{"formula": "tetragonal Ni₄P₂Ti(001) surface", "sg": "P4₂/mnm, tetragonal", "case": "film 8.8 angstroms in thickness", "xc": "PET-OMat-S (machine-learned potential)", "γ_surf [J/m²]": 1.90}
{"formula": "BaYZn2Ge2", "case": "(11-20) film, about 8 Å thick (on the ordered crystal's own axes), with Cd for the outermost Zn", "xc": "hybrid DFT (HSE06)", "workfunction [eV]": 3.47}
{"formula": "cubic Co₂GeMn", "sg": "Fm-3m, cubic", "case": "Cu_Ge center, 1 out of 8", "xc": "DFT (r2SCAN)", "density of states within about 0.4 eV of the Fermi energy [states/eV per atom]": 0.470, "near-EF spin polarization [%]": 20.79, "cell spin magnetic moment [μ_B]": 42.05, "maximum spin magnetic moment on a single atom [μ_B]": 3.254}
{"formula": "cubic Ni₂OTi₄", "sg": "Fd-3m, cubic", "case": "Mn_Ni center, 1 out of 8", "xc": "DFT (r2SCAN)", "substitution energy [eV]": 0.69}
{"formula": "tetragonal BaIn₂Ir₄Sn₄(100) surface", "sg": "I-42m, tetragonal", "case": "film 10.6 angstroms in thickness", "xc": "sX-LDA", "workfunction [eV]": 4.23}
{"formula": "SrCuBiSe3", "sg": "P21/m", "case": "(010) surface, 8.2 Å film", "xc": "hybrid DFT (HSE06)", "ionization potential (IP) [eV]": 5.07}
{"formula": "tetragonal Ge₂RhYZn(100) surface", "sg": "I-4m2, tetragonal", "case": "film 8.0 angstroms in thickness", "xc": "DFT-PBEsol", "calculated energy gap [eV]": 0.00}
{"formula": "rhombohedral hafnium(IV) nitride (Hf₃N₄)", "sg": "R-3m, rhombohedral", "xc": "HSE03", "calculated minimum direct band gap [eV]": 2.330, "experimental value": "Hf3N4 (I-43d): band gap = 1.8 eV (at an unstated temperature, by x-ray absorption and emission)"}
{"formula": "Al5PAsSb3", "sg": "Imm2", "case": "(100) surface, 8.4 Å film", "xc": "vdW-DF2", "remark": "doubtful: it includes the strain energy of another functional's geometry", "γ_surf [J/m²]": 0.62}
{"formula": "trigonal Al₂InPSb₂(11-20) surface", "sg": "P3m1, trigonal", "case": "film 6.4 angstroms in thickness", "xc": "DFT (LDA)", "electron affinity [eV]": 4.96}
{"formula": "triclinic Cs₂Fe₂I₇Te", "sg": "P1, triclinic", "case": "two widely spaced dopants", "xc": "hybrid DFT (HSE06)", "remark": "not the ground state; doubtful: it includes the strain energy of another functional's geometry", "pair interaction energy E_int (negative values indicate attraction) [eV]": 0.052}
{"formula": "tetragonal CdNaPS₄", "sg": "I-4, tetragonal", "xc": "MACE-MPA-0 (machine-learned potential)", "compression modulus [GPa]": 24}
{"formula": "rhombohedral AsCaO₈PSr₂", "sg": "R3m, rhombohedral", "xc": "r2SCAN+D4", "remark": "doubtful: it includes the strain energy of another functional's geometry", "formation energy from the elements [eV per atom]": -2.89}
{"formula": "orthorhombic Mo₂Se₈TaW", "sg": "Imm2, orthorhombic", "case": "molybdenum-site vanadium, 1 out of 4", "xc": "DFT (LDA)", "remark": "doubtful: it includes the strain energy of another functional's geometry", "substitution energy [eV]": 0.00}
{"formula": "orthorhombic Al₂NiO₈Pt", "sg": "Pmmm, orthorhombic", "xc": "DFT (r2SCAN)", "volume [Å3/atom]": 9.4}
{"formula": "Nb3S4", "sg": "P63/m", "case": "Co substituting for Nb, 1 in 12", "xc": "DFT (r2SCAN)", "lattice parameter a [Å]": 9.630, "c-axis length [Å]": 3.404, "⟨dNN⟩ (dopant site, 8-fold coordination) [Å]": 2.600, "change in average atomic volume [%]": 0.126}
{"formula": "tetragonal AsBiCa₂", "sg": "P4/mmm, tetragonal", "xc": "DFT (r2SCAN)", "lattice parameter a [Å]": 3.586, "c-axis length [Å]": 8.413}
{"formula": "rhombohedral CuGaSr₂(11-20) surface", "sg": "R3m, rhombohedral", "case": "film 6.5 angstroms in thickness", "xc": "DFT-PBEsol", "γ_surf [J/m²]": 0.70}
{"formula": "orthorhombic CaHgP₂Sr", "sg": "Cmc2₁, orthorhombic", "xc": "r2SCAN+D4", "directionally averaged hole effective mass (harmonic mean) [m_e]": 0.251}
{"formula": "CuBC4N4", "sg": "P-43m", "case": "As substituting for B, 1 in 4", "xc": "DFT (r2SCAN)", "calculated maximum bandgap in the neighbourhood of the Fermi energy [eV]": 2.697, "calculated occupied-unoccupied gap [eV]": 2.697}
{"formula": "orthorhombic Mg₅Sc₃", "sg": "Cmmm, orthorhombic", "case": "Mn_Sc center (14-fold site), 1 out of 12", "xc": "DFT-PBEsol", "density of states within about 0.4 eV of the Fermi energy [states/eV per atom]": 0.874, "near-EF spin polarization [%]": -2.22, "maximum spin magnetic moment on a single atom [μ_B]": 3.832}
{"formula": "MnGaGe", "sg": "P4/nmm", "case": "Sc substituting for Mn, 1 in 8", "xc": "DFT-PBEsol", "density of states within about 0.4 eV of the Fermi energy [states/eV per atom]": 0.511, "near-EF spin polarization [%]": -11.75, "cell spin magnetic moment [μ_B]": 13.72, "maximum spin magnetic moment on a single atom [μ_B]": 2.153}
{"formula": "monoclinic S₂SeTe₃Zn₆", "sg": "Cm, monoclinic", "xc": "hybrid DFT (HSE06)", "calculated energy gap [eV]": 1.82}
{"formula": "monoclinic MgO₆Si₂Sn(001) surface", "sg": "C2/c, monoclinic", "case": "film 10.3 angstroms in thickness", "xc": "SevenNet-l3i5 (machine-learned potential)", "γ_surf [J/m²]": 0.62}
{"formula": "hexagonal CoGaLa₃S₇", "sg": "P6₃, hexagonal", "case": "neutral v_S center (site 3 of 3), calculated in a cell of 24 atoms", "xc": "TASK", "cell spin magnetic moment [μ_B]": 6, "maximum spin magnetic moment on a single atom [μ_B]": 2.527}
{"formula": "orthorhombic B₂NbNi", "sg": "Pnma, orthorhombic", "case": "Al_Ni center, doped with 25% aluminum", "xc": "SCAN+rVV10", "density of states within about 0.4 eV of the Fermi energy [states/eV per atom]": 0.288}
{"formula": "cubic boron arsenide", "case": "Cr_B center, 1 out of 27", "xc": "DFT-PBEsol", "calculated maximum bandgap in the neighbourhood of the Fermi energy [eV]": 0.328, "calculated occupied-unoccupied gap [eV]": 0.000, "experimental value": "undoped BAs (zincblende, F-43m): band gap = 1.82 eV"}
{"formula": "monoclinic CoScSi₂Zr", "sg": "C2/m, monoclinic", "case": "neutral Co_Zr center, 30 atoms per supercell, pure elements as reference", "xc": "hybrid DFT (HSE06)", "remark": "doubtful: it includes the strain energy of another functional's geometry", "formation energy [eV]": 1.23}
{"formula": "monoclinic NiPdSb₄", "sg": "P2₁/c, monoclinic", "xc": "GAM", "volume [Å3/atom]": 23.0}
{"formula": "AgPt₄", "case": "(101) slab, ~10 Å thick ({531} of the parent cubic lattice), outermost Pt replaced by Rh", "xc": "HISS", "remark": "doubtful", "workfunction [eV]": 4.53}
{"formula": "mitrofanovite Pt₃Te₄", "case": "Se_Te center (site 1 of 2), 1 out of 16", "xc": "optB88-vdW", "density of states within about 0.4 eV of the Fermi energy [states/eV per atom]": 0.342}
{"formula": "tetragonal Br₂Cl₄K₂S(101) surface", "sg": "I4/m, tetragonal", "case": "film 22.7 angstroms in thickness", "xc": "MS1", "electron affinity [eV]": 4.05}